Simulation summary

According to DFT (r2SCAN), VFeF₆ (R3̄) has a V/N of 12.6 Å³/atom.
At the PET-OMAD-S (machine-learned potential) level, Zr₆WPt (I4/mmm) (P = 1.5 GPa) shows a V/N of 19.7 Å³/atom.
According to HISS, Nb (Fddd) (P = 9 GPa) has a V/N of 17.4 Å³/atom. Measurements on Nb (Im-3m) at ambient pressure find a volume of 17.98 Å³/atom (diffraction).
According to TM, Cd₃STeSe (Cm) has a V/N of 29.2 Å³/atom.
According to SevenNet-0 (machine-learned potential), La2In2O2Se3S (Pmc21) has a V/N of 21.8 Å³/atom.
At the DFT-PBEsol level, ordered InP₀.₂₅As₀.₂₅Sb₀.₅ (Amm2) shows a V/N of 30.5 Å³/atom.
According to DFT-PBEsol, Mg₄Pt₃AuGa₂ (C2) (biaxially strained by +2% in the (001) plane) has a V/N of 18.0 Å³/atom.
At the optB88-vdW level, MgTi2Rh3 (P4/mmm) shows a V/N of 15.0 Å³/atom.
According to hybrid DFT (HSE06), Hf₂AlSi₂ (Immm) has a V/N of 16.7 Å³/atom.
According to r2SCAN0, KNO3 (R32) has a V/N of 17.1 Å³/atom. Measurements on KNO3 (R3m) find a volume of 15.53 Å³/atom (298 K, diffraction).
At the DFT-PBEsol level, Au2Al2Se3Te (C2) shows a V/N of 24.8 Å³/atom.
According to DFT-PBEsol, Y₂ZnGa (Amm2) has a V/N of 22.7 Å³/atom.
At the BLYP level, wurtzite MgSe (P6₃mc) (biaxially strained by -4.5% in the (101̄0) plane) shows a V/N of 26.8 Å³/atom.
According to PET-OMAD-S (machine-learned potential), InGa2P2Bi (Cm) has a V/N of 25.0 Å³/atom.
According to DFT-PBEsol, ScAgO₂ (P6₃/mmc) (P = 12 GPa) has a V/N of 12.6 Å³/atom.
According to hybrid DFT (HSE06), Ca3AlO (Pm-3m) (-0.5% uniaxial strain along [110]) (remark: doubtful: the k-mesh, or the interpolation on it, may be too coarse) has a V/N of 22.6 Å³/atom.
At the Stillinger-Weber (force field) level, ordered Cd₀.₂Zn₀.₈Te (Imm2) shows a V/N of 29.4 Å³/atom.
At the r2SCAN+D3(BJ)-ATM level, BaCdH₂O₂F₂ (Pm) shows a V/N of 14.1 Å³/atom.
According to SevenNet-l3i5 (machine-learned potential), Ir₂AuZn₄ (Cmmm) has a V/N of 16.0 Å³/atom.
According to MS1, Ti2MoAlC2 (P63mc) has a V/N of 12.4 Å³/atom.
According to DFT (r2SCAN), NbP2 (C2/m) (-1% biaxial strain in the (001) plane) has a V/N of 15.9 Å³/atom.
At the DFT (r2SCAN) level, BaTl₂S₂Se₂ (Cccm) shows a V/N of 31.1 Å³/atom.
According to DFT-PBEsol, Ca₂Cd₃Se₄Te (Cm) (+0.75% [100] uniaxial strain) has a V/N of 24.7 Å³/atom.
According to DFT-PBEsol, Al3P2As (I-4m2) has a V/N of 21.2 Å³/atom.
According to Stillinger-Weber (force field), ZnCdHg2SeTe3 (Pmm2) has a V/N of 30.8 Å³/atom.
At the hybrid DFT (HSE06) level, Cs₅AgCl₄ (I4/mmm) (+1.6% [001] uniaxial strain) shows a V/N of 46.7 Å³/atom.
According to DFT (r2SCAN), Mg₂V₂O₇ (C2/m) has a V/N of 12.0 Å³/atom. In the lab, Mg2V2O7 (P-1) shows a volume of 12.13 Å³/atom (diffraction).
At the DFT-PBEsol level, MgAl₂S₄ (P4̄2m) shows a V/N of 21.5 Å³/atom. As measured, MgAl2S4 (Pnma) has a volume of 19.10 Å³/atom (diffraction).
At the OFR2 level, Ca₂PdPt (Fm3̄m) shows a V/N of 20.6 Å³/atom.
At the r2SCAN+SOC level, Cu₂AlBSe₄ (I4̄) shows a V/N of 19.2 Å³/atom.
According to PET-MAD-S 1.6 (machine-learned potential), TaAg₂Cu₃ (P4mm) has a V/N of 14.5 Å³/atom.
According to r2SCAN-L, TiMo₄ (R3̄m) has a V/N of 15.8 Å³/atom.